Calculated properties

At the r²SCAN level, vacancy-ordered double perovskite Cs2SnCl6 (Fm-3m) (+2.4% equibiaxial strain in (001)) shows an atomic volume of 32.8 Å³/atom. Experimentally, unstrained Cs2SnCl6 (Fm-3m) has a volume of 30.78 Å³/atom (diffraction).
At the rev-vdW-DF2 level, moschelite (HgI) (I4/mmm) (under an applied pressure of 1 GPa) shows an atomic volume of 34.0 Å³/atom. Experimentally, HgI (I4/mmm) at ambient pressure has a volume of 35.39 Å³/atom (diffraction).
According to LDA, Au2Ni3In2 (Cm) has a calculated band-gap energy of 0.00 eV.
At the PET-OMat-S (machine-learned potential) level, Fe2Co4ZnSi (R-3m) shows a second-order elastic constant C44 of 78.02 GPa.